Simulation summary

Task: estimate the DFT (LDA) result for CsO4Rb2Tc [I-4] (remark: doubtful: it relaxed to a cell whose proportions differ from the given one's by over 8%).
Answer: formation energy -1.79 eV/atom

Q: What does DFT-r2SCAN give for LaNiO3 [Imma] ((001) plane strained biaxially by -3%)?
A: The volume is 10.8 Å³/atom.
In experiments on unstrained LaNiO3 (R-3c), the volume is 11.25 Å³/atom (diffraction).

Task: estimate the LAK result for As2NbSn2Ti [P4mm] ((001) plane strained biaxially by +4.5%).
Answer: density of states within about 0.2 eV of the Fermi level 0.427 states/eV per atom

Task: estimate the r²SCAN+SOC result for RbCrS2O8 [P-3].
Answer: theoretical band gap 2.99 eV

Q: What does DFT-r2SCAN give for alpha-O4TeV [P2_1/c] ((100) plane strained biaxially by +1%)?
A: The lattice constant a is 5.062 Å, the lattice constant b is 4.980 Å, the lattice constant c is 12.79 Å, the density is 5.209 g/cm³, the mean distance to the nearest neighbour is 1.844 Å and the shortest distance from V to its first shell of neighbours is 1.708 Å.
Measurements on O4TeV (monoclinic beta, P21/c) find a = 4.381, b = 13.509, c = 5.442 Å (300 K, synchrotron powder XRD, on the paper's own axes).

Q: What does DFT-HSE06 give for CeCu2Sn2 [I4/mmm]?
A: The spin polarisation near the Fermi level is -1.34 % and the largest spin moment on one atom is 1.007 μB.

Q: What does PET-OMat-S (machine-learned potential) give for Sn2GeTeSe3 [P1]?
A: The volume is 27.9 Å³/atom.

Task: estimate the r²SCAN+rVV10 result for S2Se4Sn2W [P3m1] (under 3 GPa).
Answer: reflectance at 589 nm 25.25 %, refractive index at 589 nm 2.931, extinction coefficient at 589 nm 0.481, refractive index at 193 nm 2.302 and extinction coefficient at 193 nm 2.409